crystal	space group	system	functional	remark	result	expt.
NbRuCu	I4mm	-	AM05	-	volume per atom 14.3 Å³/atom	-
Na₄Ga₃Ge	Pmm2	-	r²SCAN	-	calculated bandgap 0.00 eV	-
Sn₃Te₄	C2/m	-	r²SCAN	doubtful	electronic density of states near the Fermi level (within about 0.2 eV) 0.481 states/eV per atom	-
Rh5PtNi4	P3m1	-3.6% uniaxial strain along [0001]	HSE12	-	calculated bandgap 0.00 eV	-
Ba2GaNbO6	P4/mmm	-	r²SCAN	doubtful	m_e* 0.45 m0	-
Pb5SnZnSe7	R3m	at 1.5 GPa	r²SCAN	-	lattice parameter a 4.226 Å; lattice parameter c 72.78 Å; theoretical density 7.846 g/cm^3; mean nearest-neighbour (NN) spacing 2.968 Å; d_min(Se–first shell) 2.758 Å; maximum first-shell bond length around selenium 3.077 Å	-
Ge₃Sn₂S₂Te₃	R3m	-	B1WC	-	calculated minimum direct energy gap 0.942 eV	-
C16H4Cl4N4	P-1	-0.5% biaxial strain in the (010) plane	r2SCAN+D3(BJ)-ATM	-	energy relative to the unstrained structure 0.035 meV per atom; average in-plane normal stress (+ tensile, − compressive) -0.080 GPa	-
Li₂BaGeO₄	I4̄2m	-	rigid-ion Morse (force field)	-	bulk modulus K 76 GPa	-
Al₅SiS₄	I4/m	-	HISS	doubtful: this method may have relaxed the cell to another structure than the given one	volume per atom 18.4 Å³/atom	-
NiAs-type barium monoxide	P6₃/mmc	at 8 GPa	GLLB-SC	-	m_e* 0.51 m0	BaO (phase not stated) at ambient pressure: electron mass = 0.86 m_e (500 to 700 K, polaron, Hall mobility)
delafossite ScCuO₂	R3̄m	+4.5% biaxial strain in the (0001) plane	TPSS	doubtful	hole effective mass m_h* harmonically averaged over directions 1.041 m0	-
AgCuIn₄	C2/m	-	PBEsol	doubtful: it relaxed to a cell whose proportions differ from the given one's by over 8%	formation energy per atom 0.03 eV atom⁻¹	-
germyl chloride	Cmc2₁	at 1 GPa	rVV10	-	frequency of the lowest Γ-point optical mode (negative values denote imaginary frequencies) 56.11 cm-1	-
C₄Cl₆Ge₂O₄Ru	P2₁/c	at 4 GPa	HSE06+D3	-	volume per atom 18.3 Å³/atom	C4Cl6Ge2O4Ru (P21/c) at ambient pressure: volume = 22.58 Å³/atom (diffraction)
MgZn₂HgSTe₃	Pm	-	M06-2X	-	calculated bandgap 3.50 eV	-
tetragonal strontium nickel tungstate	-	-1% uniaxial strain along [001]	PBEsol	-	magnetization M 0.20 μ_B/atom	-
CH₄Bi₂O	P4̄2₁m	at 3 GPa	r2SCAN+D3(BJ)	-	volume per atom 18.1 Å³/atom	-
Ni₈Li₃ZnGe₄	I4/mmm	-	r²SCAN	-	volume per atom 11.7 Å³/atom	-
As₆WO₁₂	R3̄	-	PBEsol	-	volume per atom 14.5 Å³/atom	-
Sc₄RuCo	I422	at 6 GPa	AM05	-	electronic density of states near the Fermi level (within about 0.2 eV) 1.026 states/eV per atom	-
Ag₂CuPS₄	Aem2	-	LDA	doubtful: it includes the strain energy of another functional's geometry	energy relative to the ordered I4̄ structure 3.138 meV per atom	-
SnTiO₃	R3̄c	-	r²SCAN	doubtful	m_e* 0.76 m0	-
Mn2SSe	I41/amd	on the lattice of Mg2SSe	TM	-	magnetization M 2.41 μ_B/atom	-
Hf₃ZrNi₄Ga₂Sb₂	C2	-	SevenNet-0 (machine-learned potential)	-	volume per atom 18.1 Å³/atom	-
Ga₄NAs₂Sb	R3m	-	HSE06	-	calculated bandgap 0.00 eV	-
Ca₂CdO₃	Immm	-	r²SCAN	-	bulk modulus K 125 GPa	-
Y₂FeMoCSi₂	Cm	-	HSE06	-	electronic density of states near the Fermi level (within about 0.2 eV) 0.348 states/eV per atom	-
Ra₂LaOsO₆	Fm3̄m	-	HSE06	-	magnetization M 0.30 μ_B/atom	-
B₄BiAsSb₂	Amm2	+1.6% biaxial strain in the (001) plane, other dimensions held	evGW0@r2SCAN	-	strong optical absorption onset E_onset at 10 μm⁻¹ 2.913 eV; optical reflectivity at a wavelength of 589 nm 32.45 %; index of refraction n for 589 nm light 3.646; 589 nm extinction coefficient 0.076; index of refraction n for 193 nm light 2.142; 193 nm extinction coefficient 3.171	-
PtIr2Ge4	R-3m	-	HISS	-	volume per atom 16.5 Å³/atom	-
KTaI₆	C2/m	-	r2SCAN+D3(BJ)	-	formation energy per atom -1.06 eV atom⁻¹	-